With MS2, we obtain for rhombohedral PbTaCSn in #160 (remark: doubtful: it includes the strain energy of another functional's geometry) an enthalpy of formation of 0.36 eV per atom.
With DFT-LDA, we obtain for InGaBi2 in R3m (-0.8% biaxial strain in the (0001) plane) an a of 4.528 Å, a lattice constant c of 22.59 Å, a mass density of 7.485 g cm⁻³, an average distance from each atom to its closest neighbor of 2.750 Å, a minimum first-shell distance around In of 2.835 Å and a longest center-to-vertex distance in the In coordination polyhedron of 2.875 Å.
Calculations on rhombohedral HfTi2BaO6 in #155 (at p = 6 GPa) with GGA-PBEsol yield an a of 5.538 Å, a lattice constant c of 13.03 Å, a mass density of 7.306 g cm⁻³, an average distance from each atom to its closest neighbor of 2.013 Å, a minimum first-shell distance around Hf of 2.023 Å and a longest center-to-vertex distance in the Hf coordination polyhedron of 2.023 Å.
Calculations on Cd4S3Se in Cm (-1.5% biaxial strain in the (001) plane) with PET-OMAD-S (machine-learned potential) yield an energy relative to the unstrained structure of 2.500 meV atom⁻¹ and an avg. in-plane stress (+ = tension) of -1.053 GPa.
With PBE+D3(BJ), we obtain for trigonal GaB3N2P2 in #156 an enthalpy of formation of -0.22 eV per atom.
Calculations on monoclinic NbTaY2O8 in #5 (uniaxial strain ε = -2.4% along [100]) with GGA-PBEsol yield a calculated minimum vertical band gap of 3.778 eV.
With WC, we obtain for cubic MnNaF3 in #221 a calculated band-gap energy of 1.10 eV.
With GGA-PBE, we obtain for Mn7Ni8Sn in R-3m an enthalpy of formation of -0.05 eV per atom.
Calculations on rhombohedral Cr2ZrHf2N5 in #160 with TPSS yield a net spin moment of 0.48 μB per atom.
Calculations on tetragonal CoRuMoTi3 in #99 (biaxially strained by +1% in the (001) plane) with GGA-PBE yield a calculated band-gap energy of 0.00 eV.
With DFT-LDA, we obtain for tetragonal HfSiO4 in #113 (at p = 2.5 GPa) a calculated minimum vertical band gap of 2.954 eV.
Calculations on orthorhombic ZrHf4C2N3 in #44 (biaxially strained by -3% in the (001) plane) with GGA-PBE yield an average volume per atom of 11.6 Å³ per atom.
Calculations on monoclinic Ga2SbBr in #8 with r2SCAN+D3(BJ) yield a calculated band-gap energy of 0.94 eV.
With vdW-DF-cx, we obtain for orthorhombic B4N3P in #38 a hole conductivity effective mass (directional harmonic mean) of 0.498 m₀.
Calculations on AgBF4 in Cmcm with GGA-PBE yield an electron band mass of 0.66 m₀.
Calculations on SiO2 in Cc (-1.2% uniaxial strain along [010]) with rev-vdW-DF2 yield an electron band mass of 0.53 m₀. Experimentally, SiO2 (amorphous) has an electron mass of 0.5 m_e (film, tunnelling effective mass, thermally grown thin oxide, Fowler-Nordheim tunnelling).
Calculations on trigonal VZr2HfS8 in #156 with rev-vdW-DF2 yield a net spin moment of 0.08 μB per atom.
With GGA-PBEsol, we obtain for Pt8GeSi7 in Pm (-2% uniaxial strain along [001]) an a of 5.967 Å, a lattice constant b of 3.645 Å, a lattice constant c of 11.00 Å, a mass density of 12.70 g cm⁻³, an average distance from each atom to its closest neighbor of 2.416 Å and a minimum first-shell distance around Ge of 2.490 Å.
With r²SCAN, we obtain for orthorhombic Pb2LaBa3 in #71 an average volume per atom of 43.7 Å³ per atom.
Calculations on monoclinic Ge3SiO8 in #5 with HSE06@PBE yield a calculated band-gap energy of 5.49 eV.
With r²SCAN, we obtain for orthorhombic PtTiSi in #62 (biaxially strained by -4.5% in the (001) plane) an average volume per atom of 14.0 Å³ per atom.
With SevenNet-l3i5 (machine-learned potential), we obtain for Sc2GaAlO6 in P-6m2 an elastic constant C44 of 112.6 GPa.
With GGA-PBE, we obtain for B2 YZn in #221 a mass density of 5.586 g cm⁻³, an average distance from each atom to its closest neighbor of 3.100 Å, an a of 3.580 Å and a mean distance between the yttrium site and the 8 closest atoms of 3.100 Å. Experimentally, it has a = 3.578 Å (diffraction).
With HSE, we obtain for half-Heusler NiHfSi (-2.25% equibiaxial strain in (001), other strain components zero) a calculated band-gap energy of 0.85 eV.